Simulation summary

lizardite-1T (Mg3Si2O5(OH)4) | r2SCAN | heat of formation: -2.43 eV/atom; vs observed: Mg3Si2O5(OH)4 (phase not stated): formation enthalpy = -4361.7 kJ/mol, or -2.5114 eV/atom (298 K)
H–Si(NH)–O–Si(O)–OCH3 dimers at +2% strain | r2SCAN ΔSCF with a full core hole | N 1s chemical shift: -1.49 eV | Si 2p CLS (right atom): 2.15 eV
SrHgSnS4 in I-4 | r2SCAN | net magnetization: 0.00 Bohr magnetons per atom
4H-SiC, doped with 10^19.58 cm⁻³ Al and 10^17.2 cm⁻³ Sn, grown at 1950 °C with anion share 0.5 and 10^−1 bar of hydrogen | r2SCAN (remark: hydrogen from H2 or its compound with the anion, whichever gives it the lower chemical potential) | common logarithm of the number of holes per cubic centimeter: 18.84 | log₁₀ of the concentration of compensating charges in cm⁻³: 14.64 | supersaturation of the dopant: 0.341 eV
HfNF in R-3m, no. 166 | r2SCAN+rVV10 | mass per unit volume: 10.26 g/cc | formation energy ΔEcp relative to the most competing phases: 38 meV/atom | atomisation energy per atom: 6.98 eV/atom
GaN: GaN with 1 C and 3 F added, in charge state −1, structure 75c2be | r2SCAN | E_rel (start = 0): -2.48 eV
fluorite-type ScH2 | r2SCAN+rVV10 | mean atomic volume: 8.9 A^3/atom; vs observed: volume = 9.12 Å³/atom (diffraction)
BaMg2Cu3 in Cmmm, (110) surface | PET-MAD | energy of the NH3 dissociation transition state, optimised and evaluated with a machine-learned interatomic potential: 0.34 eV | MLIP molecular adsorption energy of NH3 (MLIP-relaxed structures): -1.06 eV | co-adsorption energy of neighbouring NH3 fragments from a machine-learning interatomic potential at its own optimised geometries: -0.62 eV
DyCoGa5 in P4/mmm, no. 123 | r2SCAN | mean atomic volume: 16.8 A^3/atom
ZrRu3C in Pm-3m | r2SCAN | net magnetization: 0.00 Bohr magnetons per atom
Rb2LiBi in Cmcm, no. 63 | r2SCAN+rVV10 | mass per unit volume: 3.97 g/cc | formation energy ΔEcp relative to the most competing phases: 1 meV/atom | atomisation energy per atom: 2.00 eV/atom
Si: the Si(001) surface with 3 P and 3 H added, and 2 Si removed, structure 668bdb | PBEsol | E_rel (start = 0): -2.33 eV